PtCu<sub>4</sub>Ga in P-3m1, (11-20) slab, 6.2 Å slab by optB88-vdW -> density of states within about 0.2 eV of the Fermi level 0.344 states/eV per atom
La<sub>2</sub>Sb in P4/nmm, (100) slab, 9.2 Å slab by PBEsol -> density of states within about 0.2 eV of the Fermi level 1.354 states/eV per atom
Mn<sub>2</sub>Fe<sub>4</sub>Co in R3m, (11-20) slab, 6.1 Å slab by PBEsol (remark: doubtful) -> density of states within about 0.2 eV of the Fermi level 1.253 states/eV per atom, spin polarisation near the Fermi level -19.48 %, largest spin moment on one atom 3.019 μB
Mg3Pt12Ge in P4/mmm, neutral C interstitial, 32-atom cell, from the pure elements by PBEsol -> defect formation energy 1.46 eV
InAlS<sub>3</sub> in P6<sub>3</sub>/mmc, neutral In<sub>i</sub>, 30-atom host supercell by revTPSS (remark: doubtful) -> net spin moment of the cell 0.010 μB, largest spin moment on one atom 0.000 μB
PbGeI<sub>4</sub> in C2/m by r2SCAN+rVV10 -> lattice constant a 14.22 Å, lattice constant b 4.364 Å, lattice constant c 7.689 Å, density 5.579 g/cm³, mean distance to the nearest neighbour 3.059 Å, β of the conventional cell 100.7 °
ZnSiO3 in Pnc2 by SevenNet-l3i5+D3(BJ) (machine-learned potential) -> volume 8.8 Å³/atom; vs experiment: ZnSiO3 (C2/c): volume 11.05 Å³/atom (diffraction)
Cs2MgCdAs2 in P-4m2 by PET-OMat-S (machine-learned potential) -> shear modulus (Hill average) 12.62 GPa, Young's modulus (Hill average) 30.61 GPa, elastic constant C11 49.74 GPa, elastic constant C12 7.52 GPa, elastic constant C13 9.76 GPa, elastic constant C33 19.58 GPa
In<sub>3</sub>NPAs in Cm, neutral v<sub>In</sub> (next to 2 N), 36-atom host supercell by PBEsol (remark: doubtful: the result may have an error that comes from the set-up or the analysis) -> mean outward shift of the defect site's first shell of neighbours 0.680 Å
CoPt5Ni6 in Immm by r²SCAN -> volume 12.8 Å³/atom
Co3Ni in I4/mmm by r²SCAN -> density of states within about 0.4 eV of the Fermi level 0.817 states/eV per atom, spin polarisation near the Fermi level -68.15 %, largest spin moment on one atom 1.975 μB
Ba<sub>3</sub>Sr<sub>2</sub>Ca in Cmmm, (100) slab, 9.9 Å slab by r²SCAN -> work function 2.42 eV
GaAlBi<sub>2</sub> in R3m, neutral v<sub>Bi</sub> (next to 3 Al and 1 Ga), 28-atom host supercell by r²SCAN -> mean outward shift of the defect site's first shell of neighbours -0.842 Å, largest shift of a host atom 3.051 Å
SrNb2V2O11 in Cm, Zr substituting for V (site 1 of 2), 1 in 4 by vdW-DF2 -> net spin moment of the cell 1 μB, largest spin moment on one atom 0.377 μB
CdZn<sub>4</sub>SeTe<sub>4</sub> in Cm, Hg<sub>Cd</sub>, substituted fraction x = 1/5 by r2SCAN+D3(BJ) (remark: doubtful: it includes the strain energy of another functional's geometry) -> substitution energy 0.84 eV
LaAg<sub>3</sub>Zn<sub>2</sub> in P6<sub>3</sub>/mmc, (10-10) slab, 11.8 Å slab by HSE06 (remark: doubtful: it includes the strain energy of another functional's geometry) -> surface energy 0.96 J/m2